When trigonal F6SnSr (space group P312) (+3.6% shear deformation between [11-20] and [1-100]) is calculated with r2SCAN+D3(BJ)-ATM, the static dielectric constant is 6.3.
We ran DFT (r2SCAN) on hexagonal CaCdOS (space group P63mc) and found that its static dielectric constant is 10.7.
When trigonal Ca2MgSe3 (space group P-3m1) is calculated with DFT (r2SCAN), the static dielectric constant is 13.0.
We ran DFT-PBEsol on hexagonal BaMgOS (space group P63mc) and found that its static dielectric constant is 9.7.
We ran DFT-PBEsol on Sr2MgN6C6O6 (space group R-3) and found that its static dielectric constant is 8.8.
We ran DFT (r2SCAN) on trigonal K3O9SbTa2 (space group P-3m1) (remark: doubtful: two programs disagree under PBEsol) and found that its static dielectric constant is 33.1.
We ran DFT (r2SCAN) on triclinic ordered CaBr3.5Cl0.5 (space group P1) and found that its static dielectric constant is 13.3.
We ran DFT-PBEsol on wurtzite InP (under biaxial strain of -2.4% in the (11-20) plane, other dimensions fixed) (remark: doubtful) and found that its static dielectric constant is 12.9. Experimentally, unstrained InP (cubic, F-43m) has a static permittivity of 12.4.
We ran r2SCAN+D3(BJ) on monoclinic F4K2O2W (space group C2/m) and found that its static dielectric constant is 9.3.
We ran DFT-PBEsol on CdGa2S3Se (space group P1) and found that its static dielectric constant is 9.8.
We ran DFT-PBEsol on hexagonal CaKSb (space group P63/mmc) (remark: doubtful) and found that its static dielectric constant is 18.9.
When α-O5V2 (+3% isotropic strain within the (100) plane) is calculated with DFT (r2SCAN), the static dielectric constant is 16.0. Experiment gives unstrained O5V2 (Pmmn) a static permittivity of 14.
When orthorhombic ordered In0.25Al0.75P (space group Pmm2) is calculated with r2SCAN+D3(BJ)-ATM, the static dielectric constant is 10.1.
When tetragonal Hf3O8Sn (space group I-42m) is calculated with DFT (r2SCAN), the static dielectric constant is 93.3. In the lab, Hf3O8Sn (alloy, Pbcn) shows a static permittivity of 13 (dielectric measurement).
When layered perovskite K2O7SrTa2 (pressurized to 3 GPa) is calculated with DFT (r2SCAN), the static dielectric constant is 35.0.
When triclinic GaInS2SeTeZn (space group P1) is calculated with DFT (r2SCAN), the static dielectric constant is 10.0.
When cubic AsNaSr (space group F-43m) is calculated with PBEsol+D3(BJ), the static dielectric constant is 9.8.
When orthorhombic O4Zn2Zr (space group Imma) is calculated with DFT-PBEsol, the static dielectric constant is 19.9.
We ran r2SCAN+D3(BJ)-ATM on cubic Cl6Cs2Ge (space group Fm-3m) and found that its static dielectric constant is 5.1.
We ran DFT-PBEsol on monoclinic CsInS2 (space group C2/c) (same cell size and shape as CsGaS2) and found that its static dielectric constant is 8.0.
When orthorhombic CsO (space group Cmce) (uniaxial strain ∥ [010]: +2.25%, transverse dimensions constant) is calculated with DFT (r2SCAN), the static dielectric constant is 9.0.
When Zn5S4Te (space group Imm2) is calculated with DFT (r2SCAN), the static dielectric constant is 9.2.
We ran DFT (LDA) on tetragonal BeSe2Zn (space group I-42d) and found that its static dielectric constant is 9.0.
When orthorhombic Cl4CsKPd (space group Pmmm) is calculated with DFT (r2SCAN), the static dielectric constant is 4.7.